* Al<sub>6</sub>CuIr<sub>3</sub> in P3m1, no. 156: r2SCAN ρ<sub>calc</sub> 8.655 g/cm^3, nearest-neighbor distance averaged over all atoms 2.490 Å, a-axis length 4.164 Å, unit-cell edge length c 10.25 Å, ⟨d<sub>NN</sub>⟩ (Ir site, 11-fold coordination) 2.655 Å
* Zn<sub>2</sub>Cu<sub>4</sub>MnMg in P4/mmm, no. 123: r2SCAN density of states within about 0.4 eV of the Fermi energy 0.306 states/eV per atom, largest local magnetic moment (spin contribution) 3.936 μ_B
* V<sub>5</sub>Nb in Cmmm, no. 65: MACE-MPA-0 (machine-learned potential) Hill-averaged shear modulus G<sub>H</sub> 20.32 GPa, isotropic Young's modulus in the Voigt–Reuss–Hill (VRH) scheme 58.55 GPa, Hill-averaged Poisson ratio 0.441, longitudinal sound velocity v<sub>l</sub> (polycrystalline) 5.309 km/s, isotropic aggregate V<sub>S</sub> 1.731 km/s, Debye temperature Θ<sub>D</sub> from the average sound velocity 242.3 K
* CdFeSi<sub>5</sub> in Ama2, no. 40: LDA (remark: doubtful: it includes the strain energy of another functional's geometry) E<sub>f</sub> 0.10 eV/atom
* AgSO<sub>4</sub> in I-4, no. 82: r2SCAN mean atomic volume 13.4 Å³/atom
* PdBaF<sub>5</sub> in Immm, no. 71: BEEF-vdW density of states within about 0.2 eV of the Fermi energy 0.091 states/eV per atom
* SnHf<sub>3</sub>C<sub>4</sub> in Pm, no. 6: PET-OMat-S (machine-learned potential) mean atomic volume 14.1 Å³/atom
* TiC in P-6m2, no. 187: LDA density of states within about 0.2 eV of the Fermi energy 0.217 states/eV per atom, avg. Fermi velocity v<sub>F</sub> 2.352 10⁵ m/s
* Zn<sub>3</sub>Hg<sub>2</sub>Mg<sub>3</sub>S<sub>8</sub> in P3m1, no. 156: r2SCAN E<sub>f</sub> -1.01 eV/atom
* Al<sub>5</sub>Ni<sub>2</sub>RuCo<sub>2</sub> in P4mm, no. 99, -1.5% uniaxial strain along [001]: PBEsol a-axis length 2.924 Å, unit-cell edge length c 13.81 Å, ρ<sub>calc</sub> 6.626 g/cm^3, nearest-neighbor distance averaged over all atoms 2.476 Å, shortest Ru–neighbor distance in the first coordination shell 2.510 Å, maximum first-shell Ru–neighbour separation r<sub>max</sub> 2.528 Å
* Heusler Co<sub>2</sub>MnSi in Fm-3m, no. 225, -2.4% biaxial strain in the (001) plane: LDA density of states within about 0.2 eV of the Fermi energy 0.545 states/eV per atom, avg. Fermi velocity v<sub>F</sub> 3.344 10⁵ m/s, electron spin polarization in an energy window around E<sub>F</sub> 10.61 %, largest local magnetic moment (spin contribution) 2.802 μ_B, energy difference ΔE with respect to the unstrained lattice 12.78 meV/atom, ⟨σ<sub>∥</sub>⟩ (tension positive) -6.712 GPa; vs experiment: unstrained Co2MnSi (Heusler, Fm-3m): ordered moment = 3.57 μB (for Mn)
* SnAlAuSe<sub>4</sub> in I-4, no. 82: HISS conduction-band effective mass 0.18 m₀
* BeHgZn₃Te₅ in Imm2: SCAN+rVV10 E<sub>f</sub> -0.36 eV/atom
* Pt5Ni4Ag in P4/mmm: BEEF-vdW density of states within about 0.2 eV of the Fermi energy 1.201 states/eV per atom, electron spin polarization in an energy window around E<sub>F</sub> -46.40 %, largest local magnetic moment (spin contribution) 0.698 μ_B
* NiPt<sub>4</sub>Fe<sub>4</sub> in I4/mmm, no. 139, at 16 GPa: PBEsol calculated VBM–CBM gap 0.00 eV
* FeI<sub>4</sub> in I-42m, no. 121: r2SCAN+D3(BJ) density of states within about 0.2 eV of the Fermi energy 0.814 states/eV per atom, electron spin polarization in an energy window around E<sub>F</sub> 78.15 %, Hill-averaged shear modulus G<sub>H</sub> 2.93 GPa, isotropic Young's modulus in the Voigt–Reuss–Hill (VRH) scheme 8.15 GPa, elastic stiffness constant C<sub>11</sub> 15.65 GPa, elastic stiffness constant C<sub>12</sub> 9.24 GPa
* C<sub>2</sub>H<sub>5</sub>F<sub>6</sub>N<sub>2</sub>As in P2<sub>1</sub>/c, no. 14: PET-MAD-S 1.6+D3(BJ) (machine-learned potential) Hill-averaged shear modulus G<sub>H</sub> 7.17 GPa, isotropic Young's modulus in the Voigt–Reuss–Hill (VRH) scheme 19.00 GPa, Hill-averaged Poisson ratio 0.325
* PbTlGeO<sub>3</sub>F in P-6m2, no. 187, at 5 GPa: HSE06 mean atomic volume 18.5 Å³/atom
* C<sub>8</sub>H<sub>22</sub>N<sub>2</sub>O<sub>20</sub> in P-1, no. 2, at 3 GPa: DSH calculated VBM–CBM gap 7.37 eV; vs experiment: C8H22N2O20 (P-1) at ambient pressure: optical gap = 4.01 eV
* Al<sub>2</sub>Se<sub>3</sub>S<sub>2</sub> in Cm, no. 8, on the lattice of Ga2Se3S2: RS-DDH calculated VBM–CBM gap 2.79 eV
* Cr<sub>7</sub>Ge in Pm-3, no. 200, -1% biaxial strain in the (111) plane: HISS mean atomic volume 11.2 Å³/atom
* WO3 in Pbcn, -1% biaxial strain in the (001) plane: HSEsol conduction-band effective mass 0.40 m₀; vs experiment: unstrained WO3 (P21/c): electron mass = 0.9 m_e (298 K, approximate value)
* InAl<sub>5</sub>NP<sub>3</sub>As<sub>2</sub> in Pm, no. 6: GFN1-xTB (tight binding) K<sub>0</sub> 67 GPa
* ZnNi<sub>2</sub>Y<sub>2</sub> in Immm, no. 71, +2.25% shear strain between [100] and [010]: PBEsol density of states within about 0.2 eV of the Fermi energy 0.684 states/eV per atom, energy difference ΔE with respect to the unstrained lattice 1.497 meV/atom, shear stress 1.182 GPa
* FeKO<sub>3</sub> in Pm-3m, no. 221, on the lattice of KOsO3: HSE06 K<sub>0</sub> 86 GPa
* Al<sub>7</sub>P<sub>2</sub>NSb<sub>4</sub> in R3m, no. 160: PBEsol mean atomic volume 23.7 Å³/atom
* C<sub>5</sub>H<sub>10</sub>N<sub>2</sub>O<sub>6</sub> in P2<sub>1</sub>, no. 4: r2SCAN+D3(BJ) (remark: without LO-TO splitting) ω<sub>max</sub>(Γ) 3643 1/cm
* ilmenite SnCdO<sub>3</sub> in R-3, no. 148: HSE06 mean atomic volume 13.0 Å³/atom
* ZnPb<sub>3</sub>S<sub>3</sub>Se in R3m, no. 160: PBEsol E<sub>f</sub> -0.48 eV/atom
* GaIn<sub>6</sub>Sb<sub>7</sub> in R3, no. 146: r2SCAN (remark: doubtful: the gap is so narrow that the bands may be crossed or inverted) calculated VBM–CBM gap 0.06 eV
* Sn<sub>4</sub>CuPd<sub>2</sub> in R-3m, no. 166, +3% biaxial strain in the (11-20) plane: r2SCAN mean atomic volume 21.2 Å³/atom
* GaVO<sub>3</sub> in R3c, no. 161: PBEsol magnetic moment 0.40 μ_B/atom